Compound & Symmetry & System & Method & Remark & Work function Φ [eV] & measured \\
\hline
NiCu(11$\bar{2}$0) slab & P$\bar{6}$m2 & 6.2 Å slab & r2SCAN meta-GGA & doubtful & 4.51 & - \\
RuNi(10$\bar{1}$0) slab & R$\bar{3}$m & 5.3 Å slab & r2SCAN meta-GGA & - & 4.73 & - \\
NbS$_2$(0 0 1) slab & I4$_1$/amd & 7.2 Å slab & RPBE & - & 4.90 & - \\
Ta$_2$W$_2$Mo$_3$(1 1 0) slab & C2/m & 13.1 Å slab & DFT (PBEsol) & - & 4.56 & - \\
MoReS$_4$ & Cc & ultrathin sheet, 1-layer & rev-vdW-DF2 & - & 4.66 & - \\
Co$_3$Ge$_2$(11$\bar{2}$0) slab & P$\bar{6}$m2 & 3.9 Å slab & DFT (PBEsol) & - & 4.84 & - \\
B2 CoFe(1 1 0) slab & - & 15.8 Å slab & DFT (PBEsol) & - & 4.98 & - \\
LaPtNiSi2 & I4mm & (100) surface, 8.3 Å film & DFT (PBEsol) & - & 4.17 & - \\
MoPt & - & (001)-oriented film, ~10 Å slab cut parallel to {10-10} of the hexagonal parent structure, with Ir occupying the outermost Pt sites & optB86b-vdW & - & 5.26 & - \\
HfMoP2 & Imm2 & (010) surface, 6.8 Å film & DFT (PBE) & - & 4.60 & - \\
Ti$_3$MoN$_2$(0 1 0) slab & Imm2 & 6.2 Å slab & optB88-vdW & - & 3.59 & - \\
HfSnSe$_2$Te$_2$ & P2/m & ultrathin sheet, 2L & r2SCAN meta-GGA & - & 5.70 & - \\
B3 TiC(1 1 0) slab & - & 5.0 Å slab & DFT (PBEsol) & - & 3.53 & TiC (Fm-3m): work function 3.7 eV ((110) face) \\
B2 NiAl & Pm-3m & (110) surface, 10.1 Å film & DFT (PBEsol) & - & 4.85 & work function 4.8 eV (single crystal, (110) face) \\
LiZn(0 0 1) slab & Fd$\bar{3}$m & 8.9 Å slab & DFT-LDA & - & 3.46 & - \\
LiRuIn$_2$(1 1 0) slab & Fm$\bar{3}$m & 6.8 Å slab & DFT (PBEsol) & - & 4.35 & - \\
VCoSi & Pnma & (010) surface, 3.6 Å film & DFT (PBE) & - & 4.61 & - \\
HfTe2 & P-3m1 & sheet, 1 layer & r2SCAN meta-GGA & - & 4.76 & - \\
Li2IrGa & F-43m & (110) surface, 8.4 Å film & r2SCAN meta-GGA & - & 3.64 & - \\
nickeline (NiAs) & - & (11$\bar{2}$0) surface plane, 3.6 Å slab & DFT (PBEsol) & - & 4.63 & - \\
TiNbRu$_2$(1 1 0) slab & P4/mmm & 8.6 Å slab & DFT (PBEsol) & - & 4.55 & - \\
NaO2 & - & (010) film, about 8 Å thick, with N for the outermost O & r2SCAN meta-GGA & - & 4.16 & - \\
TiIrO$_4$(0 1 0) slab & Cmmm & 6.4 Å slab & DFT (PBEsol) & - & 5.94 & - \\
PtGe$_2$(0 1 0) slab & Pnnm & 6.2 Å slab & DFT (PBEsol) & - & 4.64 & - \\
RuIr(11$\bar{2}$0) slab & P$\bar{6}$m2 & 6.8 Å slab & DFT (PBEsol) & - & 4.77 & - \\
SrZn$_2$Ag(1 1 0) slab & P4/mmm & 12.1 Å slab & PBE+D3 & - & 2.94 & - \\
C54 TiGe$_2$(0 0 1) slab & Fddd & 4.4 Å slab & DFT (PBE) & - & 4.01 & - \\
L12 Zr$_3$Al(1 1 1) slab & - & 10.1 Å slab & DFT (PBE) & - & 4.09 & - \\
Ti2CN & P4/mmm & (110) surface, 8.5 Å film & DFT (PBEsol) & - & 3.56 & - \\
3R-TaS$_2$ & - & ultrathin sheet, 2L & MS2 & - & 6.12 & TaS2 (P63/mmc): work function 5.6 eV \\
Pt$_3$Zn & - & (111)-oriented film, about 9 Å thick, with gallium in place of the outermost zinc & DFT (PBE) & - & 5.09 & - \\
B20 AuBe(0 0 1) slab & - & 9.3 Å slab & DFT (PBEsol) & - & 4.83 & - \\